{"formula": "Bi2ZnBa2", "sg": "#72", "xc": "PET-OMat-S (machine-learned potential)", "mean atomic volume [A^3/atom]": 39, "observed": "volume = 36.96 Å³/atom (200 K, diffraction)"}
{"formula": "ZnHgBe2Te4", "sg": "#156", "case": "(11-20)-oriented surface, 10.4 Å film", "xc": "HISS", "electron affinity [eV]": 3.3}